Simulation summary

Crystal  Space group  System  Functional  Result  observed
Ga5 H3 P6  P1, triclinic  -  HSE06 hybrid DFT  calculated least direct gap 2.22 eV  -
Pb5(AsO4)3Cl  P63/m  -  r²SCAN+rVV10  volume 16 Å³ per atom  volume = 15.95 Å³/atom (diffraction)
LaAgO2  R-3m  -  r²SCAN+rVV10  formation energy -2.4 eV per atom  -
Fe4Pt  I4/m  -  r2SCAN meta-GGA  largest atomic moment 2.96 μB; magnetisation 2.20 T; size of the spin polarisation at Fermi level 55 %; lead of parallel spins over the best other order 103 meV per magnetic atom  -
Nb3PS3  P63/m  -  HSE06 hybrid DFT  calculated band gap 0.0 eV  -
cesium hexafluoroantimonate  P6_3mc, hexagonal  -  HSE06 hybrid DFT  net magnetic moment 0.0 μB per atom  -
As1 Na1 Pt1 Sr1  Pnma, orthorhombic  -  DFT (PBE)  volume 23 Å³ per atom  -
Au1 Br1 Cl2 Cs1  I4/mmm, tetragonal  -  HSE06 hybrid DFT  calculated least direct gap 1.14 eV  -
Mg3 O12 Sr3 W2  Ia-3d, cubic  -  r2SCAN meta-GGA  net magnetic moment 0.0 μB per atom  -
Ni12 Y1  I4/mmm, tetragonal  -  r2SCAN meta-GGA  net magnetic moment 0.5 μB per atom  -
As6 Fe5 Ni1  C2/m, monoclinic  -  r2SCAN meta-GGA  net magnetic moment 0.2 μB per atom  -
NaTlFe2O6  P21/m  -  r²SCAN+U  density 6.79 g/cm³; states at Fermi level 0.133 per eV per atom  -
I1 Te3 Zr2  Pm, monoclinic  -  r²SCAN+rVV10  formation energy -1.0 eV per atom  -
NaOH  Cmcm  -  HSE06 hybrid DFT  bulk modulus in HSE06 39 GPa; shear modulus in HSE06 25 GPa; Young's modulus in HSE06 61 GPa  -
B1 Ce1 Ir2  P6_222, hexagonal  -  DFT (PBE)  bulk modulus 189 GPa  -
Be1 Ni1 P2 Ti2  Pmn2_1, orthorhombic  -  r2SCAN meta-GGA  volume 12 Å³ per atom  -
Li4 N2 Ni1  Cm, monoclinic  -  r2SCAN meta-GGA  formation energy -0.4 eV per atom  -
Li1 O2 V1  P6_3mc, hexagonal  element: V  PBEsol+U+V (U and V by linear response)  largest moment of an atom by PBEsol+U+V 1.50 μB  -
Mg1 Ni4 P2  P4_2/mnm, tetragonal  -  r²SCAN+rVV10  net magnetic moment 0.0 μB per atom  -
Cl2 Pd3 S4  C2/m, monoclinic  -  rev-vdW-DF2  density 4.72 g/cm³; energy above competing phases 25 meV/atom  -
Li1 Na2 O4 V1  I-4, tetragonal  -  r2SCAN meta-GGA  net magnetic moment 0.0 μB per atom  -
Mn5VO8  F-43m  -  r2SCAN meta-GGA  volume 11 Å³ per atom  -
Ag3 K3 Sb2  I-43m, cubic  -  r2SCAN meta-GGA  density 4.56 g/cm³; energy above competing phases 168 meV/atom; cohesive energy 2.29 eV/atom  -
I1 La1 Te1  Pmmn, orthorhombic  -  r²SCAN+rVV10  formation energy -1.8 eV per atom  -